| crystal | symmetry | case | method | remark | result | experimental value |
|---|---|---|---|---|---|---|
| rock salt InN | Fm-3m | - | PET-MAD-S 1.6 (machine-learned potential) | - | GH 105.9 GPa; Young's modulus (Voigt–Reuss–Hill average) 267.3 GPa; elastic stiffness constant C11 286.6 GPa; elastic stiffness constant C12 137.9 GPa; elastic stiffness constant C44 134.2 GPa; Hill-averaged Poisson ratio 0.262 | - |
| hexagonal W₃HfS₈ | P-6m2 | - | LDA | - | N(E) within ~0.4 eV of EF 0.111 states/eV per atom | - |
| monoclinic Pb₆HgZnSe₈ | P2/m | +2.4% isotropic strain within the (001) plane | PBE | - | energy relative to the unstrained structure 4.283 meV per atom; average of the two in-plane principal stresses (tension taken as positive) 0.973 GPa | - |
| orthorhombic Cd₃ZnTe₂Se₂ | Cmm2 | - | B3LYP | - | theoretical minimum direct band gap 1.901 eV | - |
| trigonal PbHf₃C₃Sn | P3m1 | at 6 GPa | PBEsol | - | cell volume per atom 17.7 A^3/atom | - |
| CuAu-ordered GaAlN₂ | - | -1% uniaxial deformation along [001] | revPBE+D3(BJ) | - | cell volume per atom 10.8 A^3/atom | - |
| trigonal Pb₂GeSn | P3m1 | - | PET-MAD-S 1.6 (machine-learned potential) | - | lowest optical phonon frequency at Γ (imaginary shown as negative) 18.77 cm^-1 | - |
| hexagonal TaN | P6₃/mmc | - | PBEsol | - | cell volume per atom 10.6 A^3/atom | volume 9.89 Å³/atom (diffraction) |
| orthorhombic SiGe | Pmma | +3% isotropic strain within the (010) plane | AM05 | - | cell volume per atom 22.3 A^3/atom | - |
| Ge3Si3N8 | C2 | -1.2% uniaxial strain along [001] | GLLB-SC | doubtful | hole effective mass (harmonic mean over directions) 1.325 m_e | - |
| monoclinic TiNbCo₂Si₂ | P2₁/m | - | PBE | - | cell volume per atom 13.2 A^3/atom | - |
| monoclinic Hf₂N₂O | Cc | - | revTPSS | - | theoretical band gap 2.43 eV | - |
| YGaAl2N4 | P3m1 | - | PBE | doubtful: the cell is unstable against strain in DFT | elastic stiffness constant C11 263.1 GPa; elastic stiffness constant C12 87.65 GPa; elastic stiffness constant C13 90.11 GPa; elastic stiffness constant C33 304.3 GPa; elastic stiffness constant C44 -5.75 GPa | - |
| TiN | - | +3% strain along [001], no Poisson relaxation | GFN1-xTB (tight binding) | - | energy relative to the unstrained structure 10.33 meV per atom; σ (uniaxial, tension positive) 9.753 GPa | - |
| trigonal Si₃CGe₂ | P3m1 | - | GFN1-xTB (tight binding) | - | cell volume per atom 18.9 A^3/atom | - |
| trigonal CdZn₃S₄ | P3m1 | - | LDA | - | cell volume per atom 19.7 A^3/atom | - |